First-principles data

rhombohedral HgCd₄STe₄ [R3m], -0.8% biaxial strain in the (0001) plane; Stillinger-Weber (force field); frequency of the lowest Γ-point optical mode (negative values denote imaginary frequencies) 28.96 cm⁻¹
trigonal FrKAg₂Te₂ [P3̄m1]; r2SCANh; volume per atom 35 Å3/atom
BaSeSO6 [R3], +1.6% biaxial strain in the (0001) plane; r2SCAN+D3(BJ); strain energy per atom 1.759 meV per atom; mean in-plane normal stress in the tension-positive convention 0.844 GPa
rhombohedral CsAgF₂ [R3̄m]; DFT (r2SCAN); mass per unit volume 3.908 g/cm3; avg. NN distance rNN 2.260 angstrom; a 4.393 angstrom; c 21.27 angstrom; mean distance d_avg of the 6 nearest atoms from the Cs site 2.955 angstrom
orthorhombic HfSnGe₂O₈ [Pmmm]; evGW0@r2SCAN; theoretical Eg^dir 3.641 eV
chalcopyrite CuGaTe2 [I-42d], +3% uniaxial strain along [110]; MACE-MPA-0+D3(BJ) (machine-learned potential); volume per atom 27 Å3/atom
monoclinic Nb₃Si₅As [C2], on the lattice of Nb3Ge5As; hybrid DFT (HSE06); theoretical band gap Eg 0.0 eV
orthorhombic Na₂PdO₂ [Cmc2₁]; r2SCAN+D3(BJ)-ATM; volume per atom 13 Å3/atom
Hf2Ge [I4/mcm]; DFT (r2SCAN); e-ph resistivity at room temperature (I ∥ ab) 35.60 μΩ·cm; c-axis electron-phonon resistivity at room temperature 13.67 μΩ·cm; λe-ph 0.297; electronic mean free path at room temperature 9.541 nm [experiment: resistivity 40 μΩ cm (polycrystal, 293 K, four-probe)]
HfZrCSb [P-6m2]; PET-OMat-S (machine-learned potential); frequency of the lowest Γ-point optical mode (negative values denote imaginary frequencies) 61.72 cm⁻¹
zinc-blende ZnTe; PET-OMAD-S+D3(BJ) (machine-learned potential); average lattice thermal conductivity at room temperature 20.84 W m⁻¹ K⁻¹; κl,avg (300 K, no isotope scattering) 22.00 W m⁻¹ K⁻¹ [experiment: thermal conductivity 18 W/(m K) (300 K)]
trigonal MgDyAlPb₂ [P3m1]; PBEsol+SOC; theoretical band gap Eg 0.0 eV